We ran DFT (PBEsol) on hexagonal GaNiPtZr (space group P6̄m2, No. 187) and found that its intrinsic resistivity at 300 K is 26.2 μΩ cm.
When tetragonal Al₂InNP₂ (space group I4̄m2, No. 119) is calculated with HSE06 hybrid DFT, the calculated band-gap energy is 1.06 eV.
We ran r2SCAN+D3(BJ) on monoclinic PtCl₃I (space group C2/m, No. 12) (+2.4% biaxial (001) strain at constant perpendicular cell length) (remark: doubtful) and found that its energy relative to the unstrained structure is 6.595 meV atom⁻¹ and its mean in-plane stress (negative in compression) is 1.646 GPa.
We ran r2SCAN meta-GGA on rhombohedral Bi₄Ga₄CdTe (space group R3m, No. 160) (+3% biaxial (112̄0) strain at constant perpendicular cell length) and found that its energy relative to the unstrained structure is 17.29 meV atom⁻¹ and its mean in-plane stress (negative in compression) is 2.644 GPa.
When monoclinic SnCdSiO₅ (space group C2/c, No. 15) (pressurized to 16 GPa) is calculated with M06-2X, the calculated band-gap energy is 8.40 eV.
When tetragonal AlGa₄AgSe₈ (space group P4̄2m, No. 111) is calculated with HSE06 hybrid DFT, the calculated direct gap Eg,dir is 1.718 eV.
We ran PET-OMat-S (machine-learned potential) on rhombohedral Al₄P₃As (space group R3m, No. 160) and found that its E_form is -0.59 eV per atom.
When InGaAsSb (space group P4mm) (-0.75% biaxial strain in the (001) plane) is calculated with DFT-LDA, the cell volume per atom is 24.5 Å3/atom.
When orthorhombic GeH₃Cl (space group Cmc2₁, No. 36) is calculated with rev-vdW-DF2, the min. optical phonon freq. at Γ (imag. as negative) is 49.99 cm-1.
When rhombohedral NiCaF₆ (space group R3̄, No. 148) ([11̄00] axis strained uniaxially by +1.5%) is calculated with HSE06 hybrid DFT, the calculated direct gap Eg,dir is 4.394 eV.
We ran r2SCAN+rVV10 on rhombohedral Sn₂Pb₂SeTe₃ (space group R3̄m, No. 166) (remark: doubtful) and found that its electron effective mass m* is 0.13 m0.
We ran DFT-LDA on cubic NiGe (space group P2₁3, No. 198) and found that its cell volume per atom is 12.3 Å3/atom. Measurements on NiGe (Pnma) find a volume of 13.40 Å³/atom (diffraction).
We ran DFT (PBEsol) on rhombohedral GaNiCaSr (space group R3m, No. 160) and found that its elastic stiffness constant C13 is 14.28 GPa, its elastic stiffness constant C33 is 28.56 GPa, its elastic stiffness constant C44 is 6.34 GPa, its unscreened plasma energy averaged over polarisation directions is 4.109 eV, its in-plane Drude plasma frequency is 4.330 eV and its ħω_p,c is 3.629 eV.
We ran mBEEF on trigonal TiZrSe₃Te (space group P3m1, No. 156) (remark: doubtful: it includes the strain energy of another functional's geometry) and found that its E_form is -1.20 eV per atom.
When Hf2SnSSe5 (space group P3m1) is calculated with vdW-DF2, the elastic stiffness constant C13 is 8.44 GPa, the elastic stiffness constant C33 is 27.16 GPa, the elastic stiffness constant C44 is 5.30 GPa and the polycrystalline Poisson's ratio ν (Hill average) is 0.258.
When monoclinic Bi₂RbNaO₄ (space group C2, No. 5) is calculated with r2SCAN meta-GGA, the electron effective mass m* is 0.59 m0.
When monoclinic Pd₅Ge (space group C2/m, No. 12) is calculated with LDA (VWN), the average DOS within approximately ±0.2 eV of the Fermi level is 0.642 states/eV per atom.
We ran HSE06 hybrid DFT on rhombohedral ZnHg₃CdS₅ (space group R3m, No. 160) and found that its calculated band-gap energy is 0.90 eV.
When monoclinic SnGa₄Ge₃Se₄ (space group Cm, No. 8) is calculated with rVV10, the E_form is -0.32 eV per atom.
When orthorhombic Al₄Au₅PtCa₂ (space group Cmmm, No. 65) is calculated with r2SCAN meta-GGA (remark: doubtful), the average DOS within approximately ±0.4 eV of the Fermi level is 0.400 states/eV per atom.
We ran r2SCAN meta-GGA on rhombohedral Ge₅SSe₂Te₂ (space group R3m, No. 160) and found that its min. optical phonon freq. at Γ (imag. as negative) is 34.85 cm-1.
When tetragonal NbV₃ (space group P4/mmm, No. 123) is calculated with PBEsol+DMFT, the largest screened d-shell local moment in the paramagnetic phase is 0.423 μB, the largest equal-time local magnetic moment of any d shell is 1.957 μB and the quasiparticle mass enhancement is 1.355.
When monoclinic IrCs₄O₄ (space group C2/m, No. 12) is calculated with r2SCAN meta-GGA, the E_form is -1.34 eV per atom.
When TaMo4 (space group P-1) is calculated with r2SCAN+SOC, the average DOS within approximately ±0.4 eV of the Fermi level is 0.470 states/eV per atom.